- VIr$_{2}$Zn (P4/mmm): MACE-MPA-0 (machine-learned potential) average volume per atom 14.0 Å^3/atom
- AgAlS2 (Pna21), +3% uniaxial strain along [001]: PET-OMAD-S+D3(BJ) (machine-learned potential) average volume per atom 20.3 Å^3/atom; vs measured: unstrained AgAlS2 (P3m1): volume = 18.14 Å³/atom (diffraction)
- Sc$_{5}$Ag$_{4}$Zn (P4/mmm): MACE-MPA-0 (machine-learned potential) average volume per atom 20.1 Å^3/atom
- Sc$_{4}$Ni (I4/m): r2SCAN average volume per atom 21.2 Å^3/atom
- cubic rubidium lead trichloride: r²SCAN+SOC average volume per atom 35.9 Å^3/atom
- In4GaN5 (I-4), +2.4% biaxial strain in the (001) plane: r²SCAN+D4 average volume per atom 14.7 Å^3/atom
- InGa3B3As7 (R3m): r2SCAN average volume per atom 19.5 Å^3/atom
- YPdAl5 (P4/mmm): r2SCAN average volume per atom 18.2 Å^3/atom
- L12 TiPd$_{3}$, -1.2% strain applied along the [111] axis: MACE-MPA-0 (machine-learned potential) average volume per atom 15.0 Å^3/atom; vs measured: unstrained TiPd3 (Pm-3m): volume = 13.94 Å³/atom (diffraction)
- CuCd$_{2}$InSe$_{4}$ (Cm): vdW-DF-C09 average volume per atom 26.6 Å^3/atom
- MgV$_{5}$O$_{12}$ (C2), -1% strain applied along the [100] axis: MACE-MPA-0 (machine-learned potential) average volume per atom 14.2 Å^3/atom
- Co$_{2}$AlSi (Fm$\bar{3}$m), AFM stacking of FM (110) layers: r2SCAN average volume per atom 10.8 Å^3/atom
- Pb4Sn3S7 (R3m): PBEsol average volume per atom 24.8 Å^3/atom
- triclinic silver dimolybdate, ε$_{biax}$ = -2% in the (100) plane: HSE06 average volume per atom 14.1 Å^3/atom; vs measured: unstrained Ag2Mo2O7 (P-1): volume = 13.37 Å³/atom (diffraction)
- LaIrCoO$_{6}$ (P312), at a pressure of 4 GPa: MACE-MPA-0 (machine-learned potential) average volume per atom 12.7 Å^3/atom
- MnGeBr$_{4}$ (C2/m): r²SCAN+rVV10 average volume per atom 27.9 Å^3/atom
- InAl$_{4}$N$_{4}$As (I$\bar{4}$): PBEsol average volume per atom 13.3 Å^3/atom
- Bi$_{2}$Si$_{3}$O$_{9}$ (P6$_{3}$/m): SevenNet-0+D3(BJ) (machine-learned potential) average volume per atom 13.8 Å^3/atom
- Ga$_{7}$P$_{2}$Bi$_{4}$Sb (R3m): PET-OMAD-S (machine-learned potential) average volume per atom 27.6 Å^3/atom
- Al$_{4}$CO$_{4}$ (aluminum tetraoxycarbide) (Cmc2$_{1}$), -1% strain applied along the [100] axis: HSE06 average volume per atom 12.4 Å^3/atom; vs measured: unstrained Al4CO4 (Cmc21): volume = 12.46 Å³/atom (diffraction)
- Ag$_{2}$HgSiS$_{4}$ (Pmn2$_{1}$), ε$_{biax}$ = -4.5% in the (001) plane: MACE-MPA-0 (machine-learned potential) average volume per atom 22.0 Å^3/atom
- Kr (krypton) (Fm$\bar{3}$m), at a pressure of 2 GPa: rVV10 average volume per atom 34.9 Å^3/atom
- C$_{12}$H$_{10}$CuN$_{12}$ (P$\bar{1}$), ε$_{biax}$ = -0.75% in the (001) plane: rVV10 average volume per atom 10.4 Å^3/atom; vs measured: unstrained C12H10CuN12 (P-1): volume = 10.92 Å³/atom (293 K, diffraction)
- ZrO$_{2}$ (zirconia) (Pnma): revTPSS average volume per atom 21.4 Å^3/atom; vs measured: ZrO2 (P21/c): volume = 11.70 Å³/atom (diffraction)